First-principles data

At the PBEsol level, PbGe9 in Imm2 (-1.5% uniaxial strain along [100]) shows a volume of 25.3 Å³ per atom.

According to PBEsol, LuAlO3 in P6_3/mmc has a volume of 11.3 Å³ per atom.

According to PET-OMat-S (machine-learned potential), InGaPAs in P-4m2 (-3.6% biaxial strain in the (110) plane) has a volume of 24.1 Å³ per atom.

According to PBEsol, cassiterite (SnO2) has a volume of 12.3 Å³ per atom. As measured, it has a volume of 11.91 Å³/atom (diffraction).